compound, space group, system, method, remark, work function Φ [eV], experimental value
Sc2HfGe2, P4/mbm, "(100) surface, 3.6 Å film", DFT-PBEsol, -, 3.58, -
AuAgCuIn, P3m1, "(11-20) surface, 4.5 Å film", SOGGA, -, 4.57, -
AuCu8, -, "(101) film, about 10 Å thick ({311} on the underlying cubic axes), with Pd for the outermost Cu", DFT-PBEsol, -, 4.83, -
(11-20) hexagonal Sn3In surface, "P-6m2, no. 187", 8.2-Å-thick slab, DFT-PBEsol, -, 3.99, -
(100) tetragonal Ir4In2CaGe4 surface, "I-42m, no. 121", 10.3-Å-thick slab, DFT (r2SCAN), -, 4.60, -
InSb2Se, -, "Se_In^0 in a sheet, calculated in a cell of 36 atoms", DFT (r2SCAN), doubtful, 5.51, -
(001) orthorhombic In2Au8Ge surface, "Immm, no. 71", 11.8-Å-thick slab, DFT (r2SCAN), -, 4.41, -
Zr2S3Se, -, "P substituting for S (site 1 of 3) in a sheet, 1 in 18", hybrid DFT (HSE06), -, 6.49, -
(010) cubic PdSe2 surface, "Pa-3, no. 205", 12.0-Å-thick slab, vdW-DF-cx, -, 4.90, "PdSe2 (puckered pentagonal layered, Pbca): work function 4.88 eV (film, 20 layers, Kelvin probe force microscopy)"
Pd2Sr3Ge4, -, "(110) film, with a thickness of about 8 Å, orientation given in the ordered crystal's own axes", hybrid DFT (HSE06), doubtful: this k-mesh is coarse for a metal, 3.42, -
Cu2Al3, P-3m1, "(11-20) surface, 4.1 Å film", r2SCAN+D4, doubtful, 4.52, -
(100) tetragonal Bi2CoLa4 surface, "I4/mmm, no. 139", 12.4-Å-thick slab, DFT (r2SCAN), -, 2.90, -
(111) cubic Ga3Mg surface, "Pm-3m, no. 221", 9.5-Å-thick slab, DFT-PBEsol, -, 3.92, -
ScSbSe2Te, -, "Te_Sb^0 (site 3 of 3) in a sheet, calculated in a cell of 30 atoms", DFT-PBEsol, doubtful, 4.24, -
(11-20) trigonal GaMnMoC surface, "P-3m1, no. 164", 4.4-Å-thick slab, DFT-PBEsol, -, 4.21, -
Nb4V2C3, P31m, "(10-10) surface, 4.6 Å film", DFT-PBEsol, -, 3.53, -